Computed values

crystal & symmetry & case & theory & remark & result & lab value \\
\hline
In3NP2 & P63mc & - & r²SCANh & - & calculated band gap E_g 0.20 eV & - \\
SnGe2S5Te & P1 & - & r²SCAN+D3(BJ) & - & lowest zone-center optical phonon frequency (negative if imaginary) 76.30 cm^-1 & - \\
AgTlSe2 & R-3m & +1.2% biaxial strain in the (11-20) plane & mBEEF & - & DOS near E_F (about ±0.2 eV) 0.612 states/eV per atom; ⟨v_F⟩ 4.602 10⁵ m/s; strain energy E_s 1.541 meV/atom; average in-plane normal stress (+ tensile, − compressive) 0.624 GPa & - \\
YScHf & I4mm & - & RPA@r²SCAN & doubtful: it includes the strain energy of another functional's geometry & ΔH_f 0.13 eV atom⁻¹ & - \\
Al2PAs & P-4m2 & - & r²SCAN0 & - & calculated minimum direct energy gap 3.041 eV & - \\
SrPbV2O8 & P-3 & with the lattice vectors of SrGeV2O8 & DFT-PBEsol & - & lowest zone-center optical phonon frequency (negative if imaginary) -48.18 cm^-1; ε_∞ (isotropic average) 4.523; mean long-wavelength refractive index 2.127; n_e − n_o -0.023 & - \\
Mg3STe2 & P-3m1 & (10-10) in-plane biaxial strain of -1% & DFT-PBEsol & - & lowest zone-center optical phonon frequency (negative if imaginary) 68.74 cm^-1 & - \\
Cd5SSeTe3 & R3m & -1.6% uniaxial strain along [0001] & DFT-PBEsol & - & lowest zone-center optical phonon frequency (negative if imaginary) 20.33 cm^-1 & - \\
InS & Pnnm & -1% biaxial strain in the (100) plane & DFT (r2SCAN) & - & volume per atom 24.9 A^3/atom & unstrained InS (Pnnm): volume = 23.29 Å³/atom (diffraction) \\
GeSn2Te3 & P-3m1 & - & r²SCAN0 & - & calculated minimum direct energy gap 0.916 eV & - \\
WMoSiGe3 & Cm & uniaxial strain ε = +1% along [100] & hybrid DFT (HSE06) & - & calculated band gap E_g 0.00 eV & - \\
Cd4ZnTe5 & R3m & - & mBJ & - & calculated minimum direct energy gap 1.744 eV & Cd0.8Zn0.2Te (alloy, F-43m): optical gap = 1.57 eV (300 K, transmission cut-on energy, optical transmission) \\
Mg2Sc2Cu & I4/mmm & - & DFT (LDA) & - & bulk modulus K 61 GPa & - \\
PoO2 & Fm-3m & +3% biaxial strain in the (001) plane & hybrid DFT (HSE06) & without LO-TO splitting & highest phonon wavenumber at q = 0 (without LO–TO splitting) 483 cm^-1 & - \\
CsAg2I3 & Immm & - & hybrid DFT (HSE06) & - & lowest zone-center optical phonon frequency (negative if imaginary) -34.50 cm^-1 & - \\
CaMgAl & Imma & - & AM05 & - & DOS near E_F (about ±0.2 eV) 0.588 states/eV per atom & - \\